Crystal & Symmetry & Functional & Atomic volume [A^3/atom] & lab value \\
\hline
rhombohedral Ge$_{2}$Te$_{3}$ & R$\bar{3}$m & r²SCAN+D4 & 27.8 & - \\
tetragonal CsFe$_{6}$Co$_{14}$Ga$_{10}$ & P$\bar{4}$m2 & r2SCAN meta-GGA & 13.8 & - \\
Ho2ScHfRe6Os2 & P3m1 & DFT (PBEsol) & 17.2 & - \\
BSb & F-43m & r²SCAN+rVV10 & 17.9 & - \\
cubic PdAl$_{2}$ & Fm$\bar{3}$m & r2SCAN meta-GGA & 17.1 & - \\
B2 ruthenium aluminide & Pm$\bar{3}$m & r2SCAN meta-GGA & 13.3 & volume = 13.39 Å³/atom (diffraction) \\
triclinic KSr$_{2}$La$_{2}$BiCu$_{3}$O$_{10}$ & P$\bar{1}$ & r2SCAN meta-GGA & 14.7 & - \\
AlGe2As & P2221 & r²SCAN+rVV10 & 23.1 & - \\
Ba39TcBi16O16 & Fmm2 & r²SCAN+rVV10 & 33.6 & - \\
monoclinic Pt$_{4}$Ag$_{6}$F & P2/m & DFT (PBEsol) & 15.9 & - \\
cubic TlY$_{3}$F$_{10}$ & Fm$\bar{3}$m & r2SCAN meta-GGA & 13.9 & - \\
K16CoMo7O32 & Pm & r²SCAN+U & 17.9 & - \\